DFT results

| Crystal | Space group | Case | Functional | Result | observed |
|---|---|---|---|---|---|
| AgC2N3 | Cmcm | - | HSE06 | calculated least direct gap 4.17 eV | - |
| Br₂Sr₇Tl₆ | I4/mmm, tetragonal | - | r2SCAN+rVV10 | spin polarisation of the current, negative for the minority spin 0.0 %; root-mean-square Fermi velocity 7.72 10⁵ m/s; lowest plasma frequency of any direction 0.46 eV; resistivity times mean free path 23.3 10⁻¹⁶ Ω m²; resistivity times mean free path, along the best axis 15.7 10⁻¹⁶ Ω m²; resistivity times mean free path, along the worst axis 661.1 10⁻¹⁶ Ω m² | - |
| CuLaMg | P-62m, hexagonal | - | linear response in PBEsol | electron-phonon coupling λ 0.74 | - |
| Cl₄FInZr | C2/m, monoclinic | - | r2SCAN | energy of formation -2.14 eV per atom | - |
| MgRu₂Y₂ | I4/mmm, tetragonal | - | r2SCAN | net moment 0.00 μB per atom | - |
| 6H-I₂Pb | P3m1, trigonal | - | PBEsol, with HSE06's band energies | momentum relaxation time of electrons 9 fs; electron mobility from full matrix elements, along the best axis 55 cm²/(V s); electrons' density-of-states mass on HSE06's bands 0.49 mₑ; size of the Seebeck coefficient with 10¹⁸ electrons per cm³, by that model 400 μV/K; weighted electron mobility, the mobility times the density-of-states mass to the power 3/2 14 cm²/(V s); electron mobility along c, where the crystal is tetragonal, trigonal or hexagonal 11 cm²/(V s) | - |
| Cu₂P₂Th | P-3m1, trigonal | temperature: 300 | r2SCAN | free path beyond which half of the heat is carried at 300 K by the Boltzmann equation in r2SCAN 44.1 nm | - |
| RbInS2 | I-42d | - | r2SCAN+rVV10 | volume 29.4 Å³ per atom | RbInS2 (C2/c): volume = 29.33 Å³/atom (diffraction) |
| Hf₃In₂RhZr₃ | P-62m, hexagonal | - | isotropic Eliashberg theory in r2SCAN | superconducting temperature by isotropic Eliashberg theory 5.4 K | - |
| AsGaO₃ | P6₃mc, hexagonal | - | r2SCAN | calculated band gap 4.18 eV | - |
| I₂Sn | C2/m, monoclinic | - | r2SCAN+rVV10 | hole mass in the heaviest direction 0.96 mₑ; holes' distance to the next band at their edge 0.75 eV; electrons' least distance to the next band, among the states near their edge 0.38 eV; holes' least distance to the next band, among the states near their edge 0.57 eV | - |
| Y2Re3Ir | P63/mmc | - | r2SCAN | density 14.01 g/cm³; cohesive energy 6.76 eV/atom; states at Fermi level 0.529 per eV per atom | - |
| Br₂GeIRb | Pmc2₁, orthorhombic | - | r2SCAN+rVV10 | volume 35.6 Å³ per atom | - |
| As₂MnSrZn | P3m1, trigonal | - | r2SCAN | energy of formation -0.86 eV per atom | - |
| SrHg2 | Imma | - | r2SCAN | volume 28.4 Å³ per atom | volume = 26.81 Å³/atom (diffraction) |
| clinopyroxene O₃SiZn | - | - | r2SCAN+rVV10 | net moment 0.00 μB per atom | - |
| CsCl-type CdLu | - | - | r2SCAN | phonon-limited resistivity at 300 K along the best direction in r2SCAN 15.65 μΩ cm | - |
| F₈H₂₂Mg₁₅ | C2/m, monoclinic | - | HSE06 | calculated band gap 5.80 eV | - |
| Mg2ZrNi9B6 | C222 | - | a learned potential, at 300 K with vibrations, on a structure that the potential relaxed and DFT didn't | volume at 300 K with vibrations by a learned potential 10.15 Å³ per atom | - |
| B3 BeTe | - | - | r2SCAN, averaged at 300 K | mean hole mass 0.407 mₑ | - |
| GeIrY | Pnma, orthorhombic | - | r2SCAN | energy of formation -1.02 eV per atom | - |
| C₂CoLu | P4/nmm, tetragonal | - | r2SCAN | volume 10.7 Å³ per atom | - |
| BaRh6P4 | P-6m2 | - | LDA | depth of absorption at 30.4 nm by TDDFT 16.7 nm; depth of absorption at 58.4 nm by TDDFT 6.2 nm; reflectance at 30.4 nm by TDDFT 1.32 %; reflectance at 58.4 nm by TDDFT 23.6 % | - |
| O₄TiZr | P2₁2₁2, orthorhombic | - | r2SCAN | static permittivity 73.1 | O4TiZr (alpha-PbO2 type, Pbcn): static permittivity = 42.4 (ceramic, at 8.3 GHz) |